{"compound": "ZnAg", "space_group": "P4/mmm", "system": "[110], [001] shear strain component = +1.5%", "method": "PBE", "computed energy band gap [eV]": 0.00, "expt.": "unstrained ZnAg (phase not stated): band gap 0 eV (metallic, no gap)"}
{"compound": "HfPdSe4", "space_group": "P2/m", "method": "LDA (VWN)", "computed energy band gap [eV]": 0.00}
{"compound": "Pd2Se3S", "space_group": "P2_1", "system": "uniaxial strain ε = -1% along [010]", "method": "LDA", "computed energy band gap [eV]": 0.00}
{"compound": "HfCO4", "space_group": "Cc", "method": "HSE06@PBE", "computed energy band gap [eV]": 6.29}
{"compound": "Zn5MgO6", "space_group": "Cm", "method": "HSE06@PBE", "computed energy band gap [eV]": 2.81}
{"compound": "WSe2", "system": "ultrathin sheet, constrained to the WS2 lattice", "method": "HSE06@PBE", "computed energy band gap [eV]": 1.98}
{"compound": "Si3As3N", "space_group": "P6_3/m", "system": "(0001) in-plane biaxial strain of -1.5%", "method": "PBEsol", "remark": "doubtful: the gap is so narrow that the bands may be crossed or inverted", "computed energy band gap [eV]": 0.12}
{"compound": "K3TaO8", "space_group": "I-42m", "system": "+0.8% biaxial strain in the (001) plane", "method": "r²SCAN", "computed energy band gap [eV]": 3.81}
{"compound": "B20 RuGe", "system": "(111) in-plane biaxial strain of +2%", "method": "PBEsol", "remark": "doubtful: the gap is so narrow that the bands may be crossed or inverted", "computed energy band gap [eV]": 0.08, "expt.": "unstrained RuGe (B20 cubic, P213): band gap 0.15 eV (ceramic, electrical resistivity)"}
{"compound": "ScYSi2O7", "space_group": "C2", "system": "+2% axial strain along [100] at fixed cross-section", "method": "PBE", "computed energy band gap [eV]": 4.51}
{"compound": "MgO", "space_group": "Fm-3m", "method": "LDA", "computed energy band gap [eV]": 4.71, "expt.": "band gap 7.5 eV (rocksalt, direct)"}
{"compound": "GaIn5As2P4", "space_group": "P1", "method": "PBEsol", "computed energy band gap [eV]": 0.38}
{"compound": "Al2SnGeO6", "space_group": "R3", "method": "PBE0@PBE", "computed energy band gap [eV]": 3.13}
{"compound": "VTe4", "space_group": "C2/c", "method": "r²SCAN+D3(BJ)", "computed energy band gap [eV]": 0.00}
{"compound": "SnSi3S8", "space_group": "C2", "system": "[010], [001] shear strain component = +5.4%", "method": "HSE06", "computed energy band gap [eV]": 3.32}
{"compound": "CuPt-ordered GaAlAs2", "space_group": "R3m", "system": "+2.4% uniaxial strain along [0001]", "method": "PBE0@PBE", "computed energy band gap [eV]": 2.14}
{"compound": "LaLuIn2O6", "space_group": "I-42m", "method": "HSE03", "computed energy band gap [eV]": 3.45}
{"compound": "SnPbBa2O6", "space_group": "Fm-3m", "method": "HSE06", "computed energy band gap [eV]": 0.85}
{"compound": "HgCdBr2I2", "space_group": "Pmm2", "method": "HSE06@PBE", "computed energy band gap [eV]": 2.36}
{"compound": "AlGaLuN3", "space_group": "Imm2", "method": "PBE0@PBE", "computed energy band gap [eV]": 3.39}
{"compound": "cubic perovskite KMnF3", "space_group": "Pm-3m", "system": "-2% biaxial strain in the (001) plane", "method": "PBEsol", "computed energy band gap [eV]": 1.99}
{"compound": "SiC", "space_group": "P3m1", "method": "HSEsol", "computed energy band gap [eV]": 2.62, "expt.": "SiC (4H, P63mc): band gap 3.23 eV (300 K)"}
{"compound": "tetragonal GeO2", "system": "(001) in-plane biaxial strain of +3%", "method": "HSE06@PBE", "computed energy band gap [eV]": 2.78, "expt.": "unstrained GeO2 (rutile, P42/mnm): band gap 4.6 eV (single crystal, spectroscopic ellipsometry)"}
{"compound": "Mn2Sr2O5", "space_group": "Pbam", "system": "nonmagnetic calculation", "method": "WC", "computed energy band gap [eV]": 0.00}